First-principles data

Compound & Symmetry & Case & Functional & Remark & Result & expt. \\
\hline
ScPdCu & Cmcm, #63 & neutral scandium-on-copper antisite, 36-atom cell & DFT-r2SCAN & - & average outward breathing displacement of the defect's nearest neighbours 0.094 Å; largest displacement of a host atom 0.183 Å & - \\
Sn$_2$Ge$_5$Se$_5$Te$_2$ & Imm2, #44 & - & DFT-PBEsol & - & heat of formation -0.2 eV per atom & - \\
MgZn$_3$Te$_4$ & P3m1, #156 & - & GAM & doubtful: it includes the strain energy of another functional's geometry & heat of formation -0.3 eV per atom & - \\
HfTiNi$_2$Cu$_2$Ga$_2$ & P-4m2, #115 & neutral gallium-on-titanium antisite, 32-atom cell, from the pure elements & r2SCAN+SOC & doubtful: it includes the strain energy of another functional's geometry & formation energy 1.6 eV & - \\
Ge$_2$As$_2$Te$_5$ & P-3m1, #164 & tin on the germanium site, 12.5% Sn & r2SCAN+rVV10 & - & lattice constant a 4.127 Å; c-axis length 16.96 Å; average distance from the dopant site to its 6 nearest neighbors 3.039 Å; volume change per atom 1.544 % & - \\
YLuS$_3$(110) surface & Cmcm, #63 & 14.3 Å film & DFT-r2SCAN & - & E$_{vac}$ − E$_{CBM}$ 4.4 eV & - \\
Zr$_5$Fe$_4$Rh(110) surface & P4/mmm, #123 & 6.7 Å film & DFT-r2SCAN & - & surface formation energy 1.9 J/m2 & - \\
Ba$_3$Mg$_2$In$_7$ & C2/m, #12 & neutral magnesium vacancy, 36-atom cell & DFT-r2SCAN & - & density of states within about 0.4 eV of the Fermi energy 0.445 states/eV per atom & - \\
Sr$_2$Cu$_2$HfSe$_5$(010) surface & C2/m, #12 & 8.0 Å film & HISS+SOC & - & calculated band gap E$_g$ 2.5 eV & - \\
rhombohedral ScCuO$_2$ & - & zinc on the copper site, 1 in 7 & DFT-HSE06 & - & calculated widest gap in the density of states around E$_F$ 2.292 eV; calculated energy gap between occupied and unoccupied states 0.000 eV & undoped ScCuO2 (3-layer polytype, R-3m): optical gap 3.88 eV (powder, UV-vis absorption spectra) \\
Ta$_3$MoAs$_3$P & Cm, #8 & - & DFT-r2SCAN & - & heat of formation -0.6 eV per atom & - \\
ZnGa2S2Te2 & P1 & - & TASK & doubtful & effective mass of electrons 0.31 m0 & - \\